Calculated properties

Calculations on LiPN$_2$ (space group Pna2$_1$) with hybrid DFT (HSE06) yield a calculated E$_{gap}$ of 6.4 eV.
Calculations on the barium strontium fluoride BaSrF$_4$ (space group P4/nmm) with DD-r²SCANH with spin-orbit coupling yield a calculated E$_{gap}$ of 11.8 eV.
With DFT (r2SCAN), we obtain for intermetallic Tb$_2$ThNi$_2$ (space group C2/m) (remark: 4f levels left out) a calculated E$_{gap}$ of 0.0 eV.
Calculations on Rb2Ba2Te3 (space group I213) with TASK yield a calculated E$_{gap}$ of 3.6 eV.
With HSE06+D3, we obtain for TiCl2 (space group R-3m) a calculated E$_{gap}$ of 1.4 eV.
Calculations on BaAl2H8 (space group R-3m) with hybrid DFT (HSE06) yield a calculated E$_{gap}$ of 4.8 eV.
Experiment gives Th3P4 (I-43d) a band gap of 0.44 eV (experimental value quoted from Schoenes et al.). Calculations on Th3P4 (space group I-43d) with HSE06 with spin-orbit coupling yield a calculated E$_{gap}$ of 0.6 eV.
Measurements on ZrAs (P63/mmc) find a band gap of 0 eV (metallic, no gap). With DFT (r2SCAN), we obtain for TiP-type ZrAs (space group P6$_3$/mmc) a calculated E$_{gap}$ of 0.0 eV.